First-principles data

Within perturbation theory (r2SCAN), rhombohedral ZnInAsS (R3m, rhombohedral) is found to have an AMSET input high-frequency relative permittivity of 8.3.
Within r2SCAN+rVV10, orthorhombic Rb<sub>2</sub>Pd<sub>3</sub>S<sub>4</sub> (Fddd, orthorhombic) is found to have a shear modulus μ of 13 GPa and a Young's modulus of 34 GPa.
Within r2SCAN+U, trigonal NiHfBr<sub>6</sub> (P-31c, trigonal) is found to have a calculated density of 4.90 g/cm3 and an E<sub>compound</sub> − E<sub>competing</sub> phases of 1 meV per atom.
Sc4InN3 (P63/mmc) was studied in DFT-r2SCAN, where its phonon-limited resistivity at 300 K along the most conductive direction (r2SCAN, with any spin-orbit correction) equals 10.68 μΩ-cm.
Within DFT-HSE06, h-yttrium indate is found to have a ΔH<sub>f</sub> of -2.67 eV/atom.
Within DFT-HSE06, rhombohedral La<sub>3</sub>TbO<sub>6</sub> (R-3, rhombohedral) is found to have a birefringence Δn (λ = 193 nm, HSE06 bands) of 0.038 and a HSE06 refractive index at 193 nm of 2.60.
Within rev-vdW-DF2, Nd2Cu2Hg (P4/mbm) is found to have a V/N of 22.3 Å^3/atom.
ilmenite-type manganese metastannate (R-3, rhombohedral) was studied in DFT-r2SCAN (remark: without scattering by spins), where its κ<sub>ph</sub>,a (300 K, r2SCAN BTE) equals 8.25 W/(m K), its lattice thermal conductivity along the b axis at 300 K (BTE, r2SCAN) equals 8.25 W/(m K), its κ<sub>ph</sub> ∥ c (300 K, BTE, r2SCAN) equals 6.11 W/(m K), its isotopically pure average lattice thermal conductivity at 300 K (r2SCAN, BTE) equals 7.60 W/(m K) and its phonon thermal conductivity κ<sub>ph</sub> in the direction where it is highest, from the Boltzmann equation with r2SCAN at 300 K equals 8.25 W/(m K).
Ge5Te6 (R-3) (temperature: 300) was studied in Boltzmann equation in r2SCAN, where its average frequency-normalised phonon broadening at 300 K at the r2SCAN level equals 10.2 %.
Within r2SCAN, of the electrons alone, at long wavelengths, GaSe2 (P-1) is found to have a Δn of 0.387 and a refractive index of 2.584.
tetragonal CH<sub>2</sub>ON<sub>4</sub> (P4<sub>1</sub>2<sub>1</sub>2, tetragonal) was studied in DFT-HSE06, where its calculated energy band gap equals 5.94 eV.
Within an index that was given by hand, rhombohedral Er<sub>2</sub>Rh<sub>3</sub>Si (R-3m, rhombohedral) (gap: HSE06) (remark: with an index that was given by hand) is found to have a mask ΔBF between two pitches of 11.8 nm, an absorber thickness for OD = 3 at λ = 193 nm of 56 nm, a contrast of the reticle's dense line/space pattern of 93.2 %, a n<sub>film</sub>(193 nm) of 1.16 and a film extinction coefficient at 193 nm of 2.00.
Within DFT-r2SCAN, rhombohedral InHf<sub>4</sub>N<sub>3</sub> (R3m, rhombohedral) is found to have a bulk elastic modulus of 198 GPa.
Within DFT-r2SCAN, Ca4HfN4 (P-1) is found to have a bulk elastic modulus of 95 GPa.
Within r2SCAN, with independent particles, tetragonal Sr<sub>2</sub>IrZnGe<sub>6</sub> (P4mm, tetragonal) is found to have a film extinction coefficient at 193 nm of 2.25, a n<sub>film</sub>(193 nm) of 1.11 and an absorber thickness for OD = 3 at λ = 193 nm of 50 nm.
monoclinic KNbO(P<sub>2</sub>O<sub>7</sub>) (P2<sub>1</sub>/c, monoclinic) was studied in DFT-r2SCAN, where its net magnetic moment μ equals 0.00 μB per atom.
Within r2SCAN, from the Fermi surface, cubic Li<sub>2</sub>AgIn (F-43m, cubic) is found to have an average Drude plasma frequency of 7.56 eV.
tetragonal BeCdSn<sub>2</sub>P<sub>4</sub> (I-4, tetragonal) was studied in r2SCAN+rVV10, where its net magnetic moment μ equals 0.00 μB per atom.
In the lab, ZnInGaO4 (R-3m) shows a band gap of 3.27 eV (powder, optical gap). In the lab, ZnInGaO4 (amorphous) shows a density of 5.9 g/cm³ (film, X-ray reflectivity). Within HSEsol, rhombohedral IGZO (R3m, rhombohedral) is found to have a calculated minimum vertical gap between the valence and conduction bands of 3.06 eV, a calculated density of 6.56 g/cm3 and an E<sub>compound</sub> − E<sub>competing</sub> phases of 24 meV per atom.
tetragonal MgCdZn<sub>2</sub>S<sub>4</sub> (I-42m, tetragonal) was studied in a fit to the RPA's screening (on r2SCAN's bands), where its inverse range of the dielectric screening equals 1.24 Å⁻¹.
Within strained cells' levels (r2SCAN, without spin-orbit coupling), monoclinic Cd<sub>2</sub>Si<sub>2</sub>BiAs<sub>3</sub> (C2, monoclinic) is found to have an electron DP constant of 6.4 eV.
Within DFT-r2SCAN, D03 Ti<sub>3</sub>Nb is found to have a square root of the Fermi-surface average of v_F² of 3.26 10⁵ m/s, a ħω_p,a of 3.85 eV, a plasma frequency ω<sub>p</sub> along b of 3.85 eV and a ħω_p,c of 3.85 eV.
Mg2In7 (C2/m) was studied in DFT-r2SCAN, where its calculated density equals 6.41 g/cm3, its E<sub>compound</sub> − E<sub>competing</sub> phases equals 21 meV per atom, its cohesive energy E<sub>c</sub> equals 2.30 eV/atom and its density of states at the Fermi energy equals 0.39 per eV per atom.
Within DFT-r2SCAN, orthorhombic YIrSi (101) (Pnma, orthorhombic) is found to have a γ<sub>surf</sub> of 1.31 J/m².
Within derived from AMSET without the carriers' screening of phonons (r2SCAN's bands fitted to HSE06's, with spin-orbit coupling), and from the phonons' Boltzmann equation (r2SCAN+rVV10), monoclinic BiGaSe<sub>3</sub> (P2<sub>1</sub>/m, monoclinic) is found to have a ZT_max (n-type, T = 600 K, κ<sub>ph</sub> scaled from 300 K) of 0.27.
tetragonal Ti<sub>2</sub>NbAl<sub>5</sub> (I4/mmm, tetragonal) was studied in phonons alone in r2SCAN, at 300 K, where its r2SCAN electron mean free path at 300 K, including any spin-orbit correction equals 4.8 nm and its ρ<sub>ph</sub>(300 K) equals 32.64 μΩ-cm.
Within DFT-r2SCAN, orthorhombic Ti<sub>3</sub>Co<sub>3</sub>Ga (Cmcm, orthorhombic) is found to have a r2SCAN superconducting coherence length in the clean limit of 344 nm, a clean-limit London penetration depth of 78 nm, a twice the first moment of the Eliashberg function α²F(ω) in r2SCAN of 205 meV² and an α²F-weighted log-average phonon energy from r2SCAN of 16.9 meV.
Within derived from AMSET without the carriers' screening of phonons (r2SCAN's bands fitted to HSE06's, with spin-orbit coupling), and from the phonons' Boltzmann equation (r2SCAN+rVV10), AgGaTeS (Cc) is found to have a maximum n-type thermoelectric figure of merit at 300 K using the computed κ<sub>L</sub> of 0.119.
cubic hafnium tungstate (P2<sub>1</sub>3, cubic) was studied in strained cells' levels (r2SCAN, without spin-orbit coupling), where its electron DP constant equals 0.9 eV.
monoclinic In<sub>2</sub>AlP<sub>3</sub> (Cc, monoclinic) was studied in DFT-r2SCAN, where its ΔH<sub>f</sub> equals -0.50 eV/atom.
orthorhombic Cs<sub>2</sub>MnTe<sub>2</sub> (Ibam, orthorhombic) (temperature: 300, mass of: Cs, mass: 300.0) was studied in Boltzmann equation in r2SCAN+rVV10, with Cs's mass set to 300 (remark: without scattering by spins), where its κ<sub>L</sub> along b at 300 K (r2SCAN, phonon BTE, modified mass for one element) equals 0.28 W/(m K) and its lattice thermal conductivity along the c axis at 300 K (BTE, r2SCAN, one element's mass modified) equals 0.96 W/(m K).
Within Boltzmann equation in r2SCAN+rVV10, tetragonal Ga<sub>2</sub>GeS (I-42d, tetragonal) is found to have a fraction of the phonon thermal conductivity carried by interband tunneling at 300 K (r2SCAN BTE) of 1.93 %, a ratio of κ<sub>L</sub> in the most conductive direction to that in the least conductive at 300 K (Boltzmann transport, r²SCAN) of 1.01, a 300 K lattice thermal conductivity (LTC) in the lowest-κ direction from r2SCAN Boltzmann transport calculations of 10.80 W/(m K), an average frequency-normalised phonon linewidth at 300 K (Boltzmann transport, r2SCAN) of 1.47 % and an average κ<sub>lat</sub> (r2SCAN+vdW, 300 K) of 10.88 W/(m K).